PBE+U gives Hf2ZrVO8 [Pmm2] (on the lattice of Hf2ZrNbO8) a net moment of 0.08 μB/atom.
PBEsol predicts that RuCaO2S [#123] (in the SrRuO2S lattice) (remark: doubtful) has a net moment of 0.11 μB/atom.
vdW-DF-cx predicts that alpha-Fe2O3 [R-3c] (spins ferromagnetic) has a net moment of 0.40 μB/atom. Experimentally, Fe2O3 (α (hematite), R-3c) has a saturation moment per atom of 0.002 μB (in a saturating field, along perpendicular to [111], weak ferromagnetic moment of canted antiferromagnet).
r²SCAN predicts that PbCoNaO4 [#63] has a net moment of 0.00 μB/atom.
PBEsol predicts that VTa3O8 [#71] (under 20 GPa pressure) has a net moment of 0.22 μB/atom.
PBEsol gives MnCr2Sb3 [#164] (remark: doubtful) a net moment of 1.35 μB/atom.
PBE predicts that FeTlO3 [#167] ((10-10) in-plane biaxial strain of -1%) has a net moment of 0.60 μB/atom.
LDA predicts that B2 CoFe [Pm-3m] has a net moment of 2.15 μB/atom. When CoFe (Pm-3m) is measured, the net moment is 2.42 μB/atom (at room temperature, by vibrating sample magnetometry, on an annealed powder).